formula; space group; system; method; remark; result; measured
Sr₄N₂HBr; R-3m; neutral Va_Sr (3-fold site), 32 atoms per supercell; HSE06 hybrid DFT; -; "calculated largest spacing between adjacent energy levels near the Fermi level 1.289 eV; calculated HOMO-LUMO gap 0.212 eV; net magnetic moment of the simulation cell (spin only) 2 Bohr magnetons; maximum local spin moment 0.632 Bohr magnetons"; -
MgMn₂P₂O₈F₂; P-1; neutral Va_Mn (site 1 of 2), 30 atoms per supercell; HSE06 hybrid DFT; -; "calculated largest spacing between adjacent energy levels near the Fermi level 1.821 eV; calculated HOMO-LUMO gap 1.821 eV; net magnetic moment of the simulation cell (spin only) 3 Bohr magnetons; maximum local spin moment 2.763 Bohr magnetons"; -
silver dicyanamide (AgC₂N₃); Pnma; As_C (site 2 of 2), sublattice concentration 1/16; HSE06 hybrid DFT; doubtful; calculated largest spacing between adjacent energy levels near the Fermi level 1.505 eV; -
LSO (Lu₂SiO₅); P2₁/c; -; vdW-DF; -; "calculated largest spacing between adjacent energy levels near the Fermi level 4.778 eV; calculated HOMO-LUMO gap 4.778 eV"; Lu2SiO5 (C2/c): optical gap = 6.6 eV (8 K)
CaSnO3; R-3; Au substituting for Sn, 25% Au; HSE06 hybrid DFT; -; "calculated largest spacing between adjacent energy levels near the Fermi level 1.929 eV; calculated HOMO-LUMO gap 1.929 eV; net magnetic moment of the simulation cell (spin only) 1 Bohr magnetons; maximum local spin moment 0.364 Bohr magnetons"; undoped CaSnO3 (R-3): band gap = 4.4 eV (powder, optical absorption)
Ag₂SiTe₃; P2₁/c; neutral Siᵢ, 24 atoms per supercell; r2SCAN meta-GGA; -; "calculated largest spacing between adjacent energy levels near the Fermi level 0.349 eV; calculated HOMO-LUMO gap 0.349 eV"; -
Mg₂Zn₂S₃Se; Pm; -; HSE06 hybrid DFT; -; "calculated largest spacing between adjacent energy levels near the Fermi level 3.336 eV; calculated HOMO-LUMO gap 3.336 eV"; -
Se₂S; P2₁; -; PBEsol+D3(BJ); -; "calculated largest spacing between adjacent energy levels near the Fermi level 1.358 eV; calculated HOMO-LUMO gap 1.358 eV"; -
LaScGeO₅; C2/c; Zr_La, sublattice concentration 1/4; HSE06 hybrid DFT; -; "calculated largest spacing between adjacent energy levels near the Fermi level 3.709 eV; calculated HOMO-LUMO gap 1.745 eV; net magnetic moment of the simulation cell (spin only) 1 Bohr magnetons; maximum local spin moment 0.433 Bohr magnetons"; -
zinc-blende ZnS; F-43m; -; HSE06 hybrid DFT; -; "calculated largest spacing between adjacent energy levels near the Fermi level 3.385 eV; calculated HOMO-LUMO gap 3.385 eV"; band gap = 3.7 eV (sphalerite, 0 K)
α-PbO2-type SnO2; Pbcn; Na substituting for Sn, 1 in 8; r2SCAN meta-GGA; -; "calculated largest spacing between adjacent energy levels near the Fermi level 1.482 eV; calculated HOMO-LUMO gap 0.000 eV"; SnO2 (Pbcn): band gap = 3.74 eV (film, optical transmission)
Cd2SnSiAs4; I-4; Ta substituting for Sn, 1 in 4; B3LYP; doubtful; calculated largest spacing between adjacent energy levels near the Fermi level 0.831 eV; -